| Crystal | Space group | System | Theory | Remark | Result | experimental value |
|---|---|---|---|---|---|---|
| Li4RhH4 | #87 | N_H, 1 out of 16 | DFT (PBEsol) | - | substitution energy E_sub 0.1 eV | - |
| TaW6 | #12 | - | DFT (LDA) | - | calculated Eg 0.0 eV | - |
| t-ZrO2 | - | ε_biaxial = -1.2%, strain plane (001) | DFT (PBE) | - | calculated maximum gap around the Fermi energy 4.182 eV; calculated gap between the highest occupied and lowest unoccupied levels 4.182 eV | unstrained ZrO2 (tetragonal, P42/nmc): band gap 5.8 eV |
| WMo3Si8 | C2/m | - | DFT (PBEsol) | - | density of states N(E) averaged over approximately EF ± 0.4 eV 0.122 states/eV per atom | - |
| WTe2 | #160 | atomically thin sheet, 1L nanosheet | DFT (LDA) | - | ionization potential (IP) 4.8 eV | - |
| InGaZnO4 | R3m | Sb substituting for Zn, 1 in 4 | PBEsol+D3(BJ) | doubtful: it includes the strain energy of another functional's geometry | substitution energy E_sub 2.6 eV | - |
| Pt2SSe2Te | Cm | - | DFT (PBEsol) | - | density of states N(E) averaged over approximately EF ± 0.4 eV 0.280 states/eV per atom | - |
| Hf2Ti3CN4 | #166 | W_Ti (site 2 of 2), 1 out of 12 | DFT (PBEsol) | - | density of states N(E) averaged over approximately EF ± 0.4 eV 0.363 states/eV per atom | - |
| WMoS2Se2 | Pm | V substituting for Mo (site 2 of 2), 1 in 4 | PBE+D3(BJ) | - | calculated gap between the highest occupied and lowest unoccupied levels 0.000 eV | - |
| SrAg2Ga | #166 | - | optB88-vdW | doubtful | density of states N(E) averaged over approximately EF ± 0.4 eV 0.462 states/eV per atom | - |
| GeBiInTe4 | R3m | - | DFT (r2SCAN) | doubtful: the gap is so narrow that the bands may be inverted | hole eff. mass (directional harmonic avg.) 0.242 m0 | - |
| HfSnSe4 | C2 | - | PET-OMat-S+D3(BJ) (machine-learned potential) | - | volume 30 Å³/atom | - |
| LaAuSb2 (100) surface | #129 | t_film = 8.8 Å | DFT (LDA) | - | surface formation energy 1.0 J m-2 | - |
| willemite-II Si3N4 | - | Bi_Si, 1 out of 12 | DFT (PBEsol) | doubtful: the moment doesn't fit the electron count, so bands are partly filled on this k-mesh | total spin moment per cell 0.874 μB; highest spin moment of any atom 0.121 μB | - |
| Ga3NAs2 | P3m1 | (11-20) surface, 7.4 Å film | DFT (LDA) | - | calculated smallest direct gap 0.839 eV | - |
| SnSi5C4Ge2 | P3m1 | - | GFN1-xTB (tight binding) | - | density of states N(E) averaged over approximately EF ± 0.4 eV 0.112 states/eV per atom; Hill shear modulus 53.01 GPa; Young's modulus E in the Hill approximation 139.2 GPa; C11 202.4 GPa; C12 63.67 GPa; C13 80.50 GPa | - |
| CdBiS2Br | C2/m | (100) surface, 13.3 Å film | HSE06@PBE | - | electron affinity (EA) 4.0 eV | - |
| CoIr2Si6 | #71 | - | PET-OMat-S (machine-learned potential) | - | volume 15 Å³/atom | - |
| NaFeO2 | #12 | Ni_Fe, 1 out of 8 | DFT (PBE) | - | lattice constant a 5.406 Å; unit-cell edge length b 2.985 Å; unit-cell edge length c 5.679 Å; average distance from the dopant site to its 6 nearest neighbors 2.100 Å; change in average atomic volume -0.913 % | - |
| LaBiS3 (11-20) surface | #156 | t_film = 6.9 Å | DFT (PBE) | - | average nearest-neighbor distance 2.640 Å; distance between the top and bottom atomic planes of the slab 5.513 Å; min. internuclear distance 2.501 Å | - |
| CsK | P4/mmm | (110) surface, 12.2 Å film | MS2 | - | surface formation energy 0.1 J m-2 | - |
| TlAuP2 | #160 | Au_P^{×} (next to 1 Au and 3 Tl), 28-atom supercell | r²SCAN+rVV10 | - | density of states N(E) averaged over approximately EF ± 0.4 eV 0.479 states/eV per atom | - |
| MnSe | #166 | V_Se^{×}, 28-atom supercell | DFT (PBE) | - | total spin moment per cell 0.000 μB; highest spin moment of any atom 4.040 μB | - |
| CoNiSi4 | R-3m | Pt substituting for Co, 1 in 4 | DFT (PBEsol) | - | lattice constant a 3.816 Å; unit-cell edge length c 18.70 Å; average distance from the dopant site to its 8 nearest neighbors 2.438 Å; change in average atomic volume 3.536 % | - |
| CaAl2Si2-type BaCd2As2 | - | Al_Cd, 25% Al substitution | DFT (PBE) | - | lattice constant a 4.611 Å; unit-cell edge length c 7.565 Å; average distance from the dopant site to its 4 nearest neighbors 2.710 Å; change in average atomic volume -1.527 % | - |
| GaAl2AsSb2 | #8 | Ga_Sb^{×}, 30-atom supercell | DFT (r2SCAN) | - | mean outward relaxation of the nearest neighbours around the defect -0.142 Å; greatest distance moved by any host atom 0.244 Å | - |
| Fe4CoNi2 | #166 | - | DFT (PBE) | - | density of states N(E) averaged over approximately EF ± 0.2 eV 1.136 states/eV per atom; spin polarization near the Fermi level -72.72 %; highest spin moment of any atom 2.755 μB | - |
| Ga3SbTe6 | - | sheet | PBE0@PBE | - | ionization potential (IP) 5.4 eV | - |
| Sc3PO7 | #160 | - | SevenNet-0 (machine-learned potential) | - | Hill shear modulus 28.45 GPa; Young's modulus E in the Hill approximation 78.55 GPa; C11 123.6 GPa; C12 88.58 GPa; C13 101.7 GPa; C33 186.8 GPa | - |
| GaAlInN3 | P3m1 | C substituting for N (next to 3 Ga and 3 In), 16.7% C | DFT (r2SCAN) | doubtful | total spin moment per cell 0.210 μB; highest spin moment of any atom 0.099 μB | - |
| gamma-Ni2SiO4 | - | - | DFT (PBEsol) | doubtful | highest spin moment of any atom 1.559 μB | Ni2SiO4 (Pnma): ordered moment 2.08 μB (for Ni, the larger of two sites' moments, at 2 K, by neutron diffraction, on a powder) |
| NaGaSe2 (101) surface | #140 | t_film = 7.4 Å | PBE0@PBE | - | calculated smallest direct gap 3.527 eV | - |